Simulation summary

Calculations on Hf6C3N (C2) with PET-OMAD-S (machine-learned potential) yield a Voigt–Reuss–Hill shear modulus of 112.2 GPa, a Hill-averaged Young's modulus of 277.2 GPa, a Poisson's ratio (Voigt–Reuss–Hill average) of 0.235, a longitudinal sound velocity vl (polycrystalline) of 5.015 km/s, a vt (polycrystal) of 2.952 km/s and a θD from elastic constants of 399.9 K. With MS-PBEl, we obtain for InAlO3 (Pm-3m) (remark: doubtful) an electronic DOS in a window of about ±0.2 eV centered on the Fermi energy of 0.258 states/eV per atom. With PBEsol, we obtain for Ti2Nb2WRu3 (I4mm) an electronic DOS in a window of about ±0.4 eV centered on the Fermi energy of 0.614 states/eV per atom, a Voigt–Reuss–Hill shear modulus of 89.99 GPa, a Hill-averaged Young's modulus of 240.0 GPa, a maximum zone-centre vibrational frequency of the computational cell of 314.2 cm^-1, an energy measured from that of the P4mm ordering with an unlike-pair fraction of 17% of -17.18 meV/atom and a Poisson's ratio (Voigt–Reuss–Hill average) of 0.334. Calculations on PtCo4Ni3 (Pmm2) with MGGAC yield a calculated band gap of 0.00 eV. With HSE06@PBE, we obtain for CdZnS2 (P3m1) a calculated band gap of 2.39 eV. With r2SCAN, we obtain for PrVO3 (Pm-3m) (remark: doubtful) a V/N of 11.6 Å3/atom. Experiment gives it a volume of 11.77 Å³/atom (diffraction). With PBEsol+DMFT, we obtain for WMo2NbO8 (P2/m) (lattice parameters set to WMo2VO8 values) a long-time d-shell moment in the paramagnet (maximum over sites) of 0.385 μB, a largest instantaneous d-shell magnetic moment of 1.696 μB and a quasiparticle mass enhancement factor m*/mb of 1.298. With LDA, we obtain for Cu7Au2 (P-31m) a calculated band gap of 0.00 eV.